First-principles data

When Li₂O (space group #225) is calculated with r²SCAN, the atomic volume is 8.0 Å³/atom. In the lab, it shows a volume of 8.26 Å³/atom (diffraction).